Ru3AuAlB7 (Pm), +1% biaxial strain in the (001) plane by PET-MAD-S 1.6 (machine-learned potential) => energy relative to the unstrained structure 2.666 meV/atom, mean biaxial stress (tension positive) 1.735 GPa
HgMgSe2 (P3m1) by PET-MAD-S 1.6 (machine-learned potential) => formation energy from the elements -0.85 eV per atom
CuAu-ordered Ga0.5Al0.5N (P-4m2) by PET-MAD-S 1.6 (machine-learned potential) => V/N 10.9 Å3/atom
B1 RbF by PBE+D3(BJ) => polycrystalline shear modulus in the Voigt-Reuss-Hill approximation 13.91 GPa, E_VRH 35.63 GPa, elastic stiffness c11 57.58 GPa, elastic stiffness c12 11.75 GPa, elastic stiffness c44 9.85 GPa; vs lab value: shear modulus = 12.7 GPa (single crystal, Voigt-Reuss-Hill average of single-crystal constants), Young's modulus = 33.35 GPa (NaCl structure, polycrystal, 298 K, Voigt-Reuss-Hill average of single-crystal constants, from single-crystal elastic constants), C11 = 55.2 GPa (NaCl type, single crystal, 298 K), C12 = 13.95 GPa (NaCl structure, single crystal, 298 K, adiabatic, ultrasonic), C44 = 9.3 GPa (NaCl type, single crystal, 298 K)
tetragonal ordered Ba0.5Ca0.5TiO3 (I-42m), under biaxial strain of +3.6% in the (100) plane, other dimensions fixed by DFT-PBEsol => computed VBM–CBM gap 1.89 eV
trigonal ordered Cd0.5Zn0.5S (P3m1), +3% strain along [11-20], no Poisson relaxation by Stillinger-Weber (force field) => energy relative to the unstrained structure 8.350 meV/atom, uniaxial stress σ (positive in tension) 3.961 GPa
rhombohedral NiO (R-3m) by SCAN => maximum site-projected spin moment 1.570 μ_B; vs lab value: ordered moment = 1.8 μB (NaCl type, rhombohedrally distorted, for Ni)
cubic MnIn2O4 (Fd-3m) by AM05+U => computed VBM–CBM gap 1.07 eV
tetragonal NaLaSn2O6 (I-42m) by MACE-MPA-0 (machine-learned potential) => V/N 13.3 Å3/atom
trigonal HfTa2S5Se (P3m1) by PBE+D3(BJ) => ρ 7.225 g/cc, mean NN distance 2.506 Å, lattice parameter a 3.441 Å, mean distance d_avg of the 6 nearest atoms from the Ta site 2.514 Å
TlAlZr2O6 (Amm2) by DFT-PBE => V/N 18.5 Å3/atom
orthorhombic Ga2B2N3As (Pmm2), pressurized to 4 GPa by DFT (LDA) => average electron effective mass 0.42 mₑ